Simulation summary

According to r²SCAN+rVV10, Ag<sub>3</sub>ZnAl<sub>2</sub> (Pmmn) has a cell volume per atom of 15.9 Å3/atom.

According to HSE06, BaCu<sub>2</sub>GeS<sub>4</sub> (P3<sub>1</sub>21) has a calculated energy band gap of 2.42 eV. As measured, it has a band gap of 2.49 eV (UV-vis diffuse reflectance).

At the r²SCAN+rVV10 level, Ag<sub>16</sub>Hg<sub>7</sub>TiSn<sub>8</sub>Se<sub>32</sub> (Cm) shows a ΔH<sub>f</sub> of -0.29 eV/atom.

According to r2SCAN, Zr5Hg2In (I4/mmm) has a shear modulus G of 46 GPa and an E-modulus of 120 GPa.

At the r2SCAN level, a (211) slab of La<sub>2</sub>MgCu<sub>2</sub> (P4/mbm) shows an E<sub>vac</sub> − E<sub>F</sub> of 2.97 eV.

At the PBEsol level, SrNb<sub>4</sub>O<sub>6</sub> (P4/mmm) shows a cell volume per atom of 12.6 Å3/atom.

At the r2SCAN level, InGaGeS (I2<sub>1</sub>2<sub>1</sub>2<sub>1</sub>) shows a calculated energy band gap of 0.58 eV.

At the an optimally tuned hybrid (PBE-based, with a spin-orbit correction) level, Ag2CdGeTeSe3 (P1) shows a calculated E<sub>g</sub>^dir − E<sub>g</sub> (optimally tuned hybrid) of 0.00 eV.

At the r2SCAN level, Rb<sub>2</sub>Tl<sub>2</sub>V<sub>2</sub>O<sub>7</sub> (P-3m1) shows a cell volume per atom of 18.7 Å3/atom.

At the the study of adsorption in HSE06 (starting from r²SCAN+rVV10's structures) level, a (110) slab of chalcopyrite LiInSe<sub>2</sub> shows a CO adsorption energy (HSE06) of -0.26 eV.

At the vdW-DF3-opt2 level, ZrSeS<sub>2</sub> (P2<sub>1</sub>/m) shows a net magnetization of 0.00 μB/atom.

At the an optimally tuned hybrid (PBE-based) level, schmitterite (UTeO<sub>5</sub>) (Pbcm) shows an optimally tuned short-range exact-exchange fraction of 22.9 % and a Wannier function spread (tuning orbital) of 0.97 Å².

At the r2SCAN level, YNbGe (P4/nmm) shows a cell volume per atom of 21.2 Å3/atom.

At the r²SCAN+D4 level, Y<sub>2</sub>N (R-3m) shows a cell volume per atom of 21.0 Å3/atom.

According to r²SCAN+rVV10, Ba<sub>7</sub>Pt<sub>5</sub> (C2/m) has a bulk elastic modulus of 35 GPa.

According to r²SCAN+rVV10, CdIn<sub>4</sub>Bi<sub>4</sub>S (R3m) has a density ρ of 6.77 g/cm³, an energy relative to competing phases of 54 meV per atom, a cohesion energy of 2.65 eV/atom and a total density of states (TDOS) at E<sub>F</sub> of 0.03 per eV per atom.

At the r²SCAN+rVV10 level, MoSI (F-43m) shows a net magnetization of 0.00 μB/atom.

At the HSE06 level, LiTl<sub>3</sub>O<sub>2</sub> (C2/m) shows a calculated energy band gap of 1.61 eV.

At the r2SCAN level, alpha-Ga<sub>4</sub>GeO<sub>8</sub> shows a density ρ of 5.65 g/cm³, an energy relative to competing phases of 1 meV per atom and a cohesion energy of 4.94 eV/atom.

At the r2SCAN level, Ag<sub>8</sub>Hg<sub>4</sub>NiGe<sub>3</sub>O<sub>16</sub> (P1) shows a density ρ of 7.94 g/cm³, an energy relative to competing phases of 103 meV per atom and a cohesion energy of 3.38 eV/atom.

At the r2SCAN level, ZnNiPt<sub>2</sub>O<sub>6</sub> (R3) shows a density ρ of 9.50 g/cm³, an energy relative to competing phases of 48 meV per atom and a cohesion energy of 4.38 eV/atom.

According to r2SCAN, PtSi3P2 (P1) has a ΔH<sub>f</sub> of -0.46 eV/atom.

At the r2SCAN level, a (001) slab of YNiCu (Cmcm) (no spin) shows a surface energy per unit area of 1.40 J/m².

According to r²SCAN, against HSE06's band edges, a Ti atom occupying a Ge lattice site (TiGe) in pyrite-type GeN<sub>2</sub> has an acceptor level position above E<sub>v</sub> of 2.06 eV and an ionisation energy of the defect's deepest level with respect to the closer band edge of 1.80 eV.

According to r2SCAN, RhSbSe (P2<sub>1</sub>3) has a density ρ of 8.36 g/cm³, an energy relative to competing phases of -126 meV per atom and a cohesion energy of 4.14 eV/atom. Experiment gives it a density of 8.56 g/cm³ (pyrite type, 298 K, ordered, X-ray density).

According to r2SCAN, Ca<sub>13</sub>Au<sub>7</sub> (R-3) has a density ρ of 4.70 g/cm³, an energy relative to competing phases of 122 meV per atom, a cohesion energy of 3.10 eV/atom and a total density of states (TDOS) at E<sub>F</sub> of 0.76 per eV per atom.

At the r2SCAN level, SrAg<sub>3</sub>Sb<sub>2</sub> (P-3m1) shows a ΔH<sub>f</sub> of -0.36 eV/atom.

According to r²SCAN+rVV10, Rb<sub>2</sub>LiScCl<sub>6</sub> (Fm-3m) has a shear modulus G of 17 GPa and an E-modulus of 42 GPa.

At the PBEsol level, ZrIrSn (P-62m) shows a shear modulus G of 70 GPa and an E-modulus of 186 GPa.

According to HSEsol, Ag8Ga7SbTe8S8 (P1) has a ΔH<sub>f</sub> of -0.42 eV/atom.

At the the study of a defect in HSE06 (with r²SCAN's lattice and size correction) level, interstitial Fe in In6WO12 (R-3) shows a donor level below the CBM (HSE06) of 0.03 eV and a min(E<sub>T</sub> − E<sub>V</sub>, E<sub>C</sub> − E<sub>T</sub>) for the deepest defect level in HSE06 of 1.31 eV.

According to HSE06, Cs<sub>2</sub>In<sub>4</sub>O<sub>7</sub> (P-31m) has a calculated E<sub>g</sub> (direct) of 3.12 eV and a calculated E<sub>g</sub> (with SOC) of 3.02 eV.